Calculated properties

With SevenNet-l3i5 (machine-learned potential), we obtain for a neutral titanium-site vacancy (V(Ti)) in a sheet of GeTiTe3 (vs. pure elements, 30 atoms/cell) an E_f of 2.34 eV.

Calculations on Hf2S in P-3m1 with PET-MAD-S 1.6 (machine-learned potential) yield a mean atomic volume of 19.3 Å3/atom.

With DFT-r2SCAN, we obtain for a neutral fluorine-site vacancy (V(F)) (site 1 of 2) in monoclinic cesium palladium fluoride (CsPd2F5) in C2/c (32-atom simulation cell) an average DOS within approximately ±0.4 eV of the Fermi level of 0.264 states/eV per atom.

Calculations on substitutional indium on the cadmium site (In(Cd)) in monoclinic ordered Cd0.25Zn0.75Se in Cm (1 in every 4 substituted) with DFT-HSE06 yield a calculated largest energy gap near the Fermi level of 1.725 eV and a calculated ε(lowest unoccupied) − ε(highest occupied) of 0.000 eV. As measured, Cd0.25Zn0.75Se (alloy, F-43m) has a band gap of 2.46 eV (film, 15 K, photoluminescence).

With WC, we obtain for tetragonal MgHgPbSiP4 in I-4 (remark: doubtful: it includes the strain energy of another functional's geometry) a formation energy referenced to the I-4 phases of MgHgSi2P4 and MgHgPb2P4 of 2.424 meV per atom.

With TASK, we obtain for a neutral tin self-interstitial (Sn(i)) in rhombohedral Sn2HfSiO6 in R3 (40-atom simulation cell) a maximum site-projected spin moment of 0.462 μB.

With DFT-PBEsol, we obtain for monoclinic La4SeS3O4 in Cm a ΔHf of -2.71 eV/atom.

With DD-r2SCANH, we obtain for Ge substituting for B in SrGa2B2O7 in R32 (1 in 8) a calculated largest energy gap near the Fermi level of 4.847 eV, a calculated ε(lowest unoccupied) − ε(highest occupied) of 4.847 eV, a net spin magnetization integrated over the cell of 1 μB and a maximum site-projected spin moment of 0.143 μB.

With MS-PBEl, we obtain for hexagonal La-Ga-Al compound LaGaAl in P63/mmc an average DOS within approximately ±0.4 eV of the Fermi level of 0.599 states/eV per atom.

Calculations on the (100) face of tetragonal lanthanum iron aluminum oxide (La2FeAlO6) in I4/m (d_slab = 8.1 Å) with WC (remark: not the ground state) yield an E_vac − E_VBM of 4.74 eV.

With WC, we obtain for tetragonal Ti-V-Zn compound TiVZn4 (110) in P4/mmm (d_slab = 7.7 Å) (remark: doubtful) a net magnetization of 0.19 μ_B/atom.

Calculations on Sc4Co2Cu in R-3m with PET-OMat-S (machine-learned potential) yield a mean atomic volume of 17.6 Å3/atom.